formula, space group, case, expt., method, calculated smallest direct gap [eV]
orthorhombic SiO2, Ima2, "ε_biax = +1.6% in the (001) plane, all other strains zero", "unstrained SiO2 (P42/mnm): optical gap 8.75 eV (single crystal, 290 K, optical absorption threshold)", WC, 5.816
cubic SrF2, Fm-3m, -, -, GW (G0W0 from PBEsol), 10.11
Bi2ScAlO6, P4/mmm, -, -, HSE, 2.164
CaI2, -, sheet, -, HSE06@PBE, 5.794
tetragonal Sc2AgCuCl8, P-4, -, -, GGA-PBEsol, 2.289
Hf2ZrTiO8, P2, "+1.6% uniaxial strain along [001], other dimensions held", -, r²SCAN, 3.454
hexagonal B2NP, P-6m2, -, -, HSE, 0.770
GeSi2O6, C222, -0.5% uniaxial strain along [100], -, HSE06@PBE, 6.726
Bi2S3, -, "sheet, +6% uniaxial strain along a shortest lattice vector, other dimensions held", -, HSE06@PBE, 1.903
W2Se3Te, P-3m1, -, -, HSE06@PBE, 1.422
tetragonal CaZrO3, I4/mcm, -, -, HSE06@PBE, 5.663
monoclinic YScHf2O7, C2, -, -, optB88-vdW, 4.676